DFT results

At the SevenNet-0+D3(BJ) (machine-learned potential) level, a sheet of TiPt2S2Se4 (+2% uniaxial strain along a shortest lattice vector, other dimensions held) shows a strain energy of 1.677 meV/atom and a 2D uniaxial stress σ (positive in tension) of 0.791 N/m.

According to PET-MAD-S 1.6 (machine-learned potential), Ga2NSb (space group Cm) has an enthalpy of formation of -0.06 eV/atom.

At the GGA-PBEsol level, orthorhombic As1 In3 N2 (space group Imm2) (-2% (001) biaxial strain) shows a maximum distance from As to its first-shell neighbors of 2.606 Å and a strain perpendicular to the (001) plane of 2.673 %.

According to LDA, trigonal S3 Se4 Sn4 Te1 (space group P3m1) has a density of electronic states g(E) within roughly 0.4 eV on either side of the Fermi level of 0.421 states/eV per atom.

According to GGA-PBE, monoclinic Sb2 Se5 Sn2 (space group Cm) (under uniaxial strain of -1% in the [100] direction) has a strain energy of 0.460 meV/atom and a σ (uniaxial, tension positive) of -0.485 GPa.

At the MACE-MPA-0 (machine-learned potential) level, Hf3NbC4 (space group R-3m) shows a compression modulus of 292 GPa.

According to GGA-PBEsol, monoclinic copper(I) chromite (CuCrO2) (space group C2/m) (+0.5% (001) biaxial strain) has a largest on-site spin moment of 2.675 Bohr magnetons, a strain energy of 0.204 meV/atom and an average in-plane stress (tensile positive) of 0.951 GPa. Experimentally, CuCrO2 (R-3m) has an ordered moment of 2.8 μB (for Cr, give or take 0.2, the largest moment of an elliptical helix, at 5 K, by neutron diffraction, on a single crystal).

According to GGA-PBE, zeta′-Ag2Ga (+1% (0001) biaxial strain) has an average volume per atom of 17.5 Å3/atom.

At the GFN1-xTB (tight binding) level, SiSn (space group P63mc) shows a compression modulus of 64 GPa.

At the GGA-PBE level, monoclinic O4 Ti1 V1 (space group P21/c) shows a magnetic moment per atom of 0.17 μB/atom.

According to r²SCAN, Pt2Si3 (space group P63/mmc) has a density of electronic states g(E) within roughly 0.2 eV on either side of the Fermi level of 0.252 states/eV per atom.

According to SevenNet-l3i5+D3(BJ) (machine-learned potential), tetragonal ordered In0.5Sc0.5N (space group P-4m2) (-0.5% (001) biaxial strain) has an average volume per atom of 14.8 Å3/atom.

At the LDA level, tetragonal Ba2 Nb1 O6 Sc1 (space group P4/mmm) (-1.6% (001) biaxial strain) shows an average volume per atom of 13.3 Å3/atom.

According to GGA-PBE, Ti4Ni7Ga2 (space group Pbam) has an average volume per atom of 13.1 Å3/atom.

At the LDA level, hexagonal Ge1 Li8 O6 (space group P63cm) (under uniaxial strain of +4.5% in the [1-100] direction) shows a harmonic mean of the directional hole effective masses of 2.240 mₑ, a strain energy of 6.890 meV/atom and a σ (uniaxial, tension positive) of 5.474 GPa.

According to optB88-vdW, rhombohedral ordered InSe0.5S0.5 (space group R3m) (remark: without LO-TO splitting) has a highest phonon wavenumber at q = 0 (without LO–TO splitting) of 258 cm-1.

According to LDA, cubic ordered Cs0.25K0.75 (space group Fm-3m) has a density of electronic states g(E) within roughly 0.2 eV on either side of the Fermi level of 0.927 states/eV per atom.

According to GGA-PBEsol, trigonal magnesium silicon nitride (MgSiN2) (space group P3m1) (at p = 12 GPa) has an average volume per atom of 10.2 Å3/atom.

At the r²SCAN level, ZrSiO4 (space group P321) (remark: doubtful: it includes the strain energy of another functional's geometry) shows an enthalpy of formation of -3.18 eV/atom. As measured, ZrSiO4 (phase not stated) has a formation enthalpy of -2033.4 kJ/mol, or -3.5125 eV/atom (298 K).

At the GGA-PBEsol level, an ultrathin sheet of ordered Hf0.5Ti0.5Se3 (constrained to the HfTiS6 lattice) (remark: doubtful) shows a work function Φ of 5.11 eV.

According to LAK, tetragonal Cd2 Cu2 N1 (space group P4/mmm) has a density of electronic states g(E) within roughly 0.2 eV on either side of the Fermi level of 0.374 states/eV per atom.

At the GGA-PBE level, tetragonal O9 Pb3 Sn1 Ti2 (space group P4/mmm) shows a calculated band-gap energy of 1.76 eV.

According to LDA, trigonal Re1 S2 Se2 Sn1 (space group P3m1) has a density of electronic states g(E) within roughly 0.2 eV on either side of the Fermi level of 0.545 states/eV per atom.

According to GGA-PBEsol, cubic strontium hafnium oxide (space group Pm-3m) has an average volume per atom of 13.8 Å3/atom.

According to HSE06@PBE, Cs6ZnSnS6 (space group Cm) (+2.4% biaxial strain in the (100) plane) has a calculated band-gap energy of 3.07 eV.

At the GGA-PBEsol level, tetragonal Al1 N4 Sc2 Y1 (space group I4/mmm) shows a VRH shear modulus G of 141.0 GPa, a Hill Young's modulus E_H of 343.1 GPa, an elastic stiffness coefficient c11 of 356.3 GPa, an elastic stiffness coefficient c12 of 91.44 GPa and an elastic stiffness coefficient c13 of 123.7 GPa.

According to PBE+U, monoclinic Cr2 Li2 O19 Ti7 (space group C2/m) has an a of 12.25 Å, a unit-cell edge length b of 3.783 Å, a cell length c of 15.76 Å and a β (conventional cell) of 105.1 °.

According to vdW-DF, caesium silver antimony chloride double perovskite has an average volume per atom of 32.7 Å3/atom. Experimentally, Cs2AgSbCl6 (Fm-3m) has a volume of 30.32 Å³/atom (213 K, diffraction).

According to rev-vdW-DF2, tetragonal Pb4 S1 Se4 Sn1 (space group I4mm) (under uniaxial strain of -1% in the [100] direction) has an average volume per atom of 28.3 Å3/atom.

At the r²SCAN level, monoclinic ordered W0.75Mo0.25Se2 (space group Pm) (remark: doubtful: it includes the strain energy of another functional's geometry) shows an enthalpy of formation of -0.53 eV/atom.

According to GGA-PBE, trigonal Cu1 Ni2 Sn1 (space group P3m1) (-1.5% (0001) biaxial strain) has a density of electronic states g(E) within roughly 0.4 eV on either side of the Fermi level of 0.580 states/eV per atom, a strain energy of 5.666 meV/atom and an average in-plane stress (tensile positive) of -4.599 GPa.

According to HSE06@PBE, rhombohedral ordered ZnS0.5Te0.5 (space group R3m) (+1.6% (0001) biaxial strain) has a calculated direct gap E_g,dir of 1.163 eV.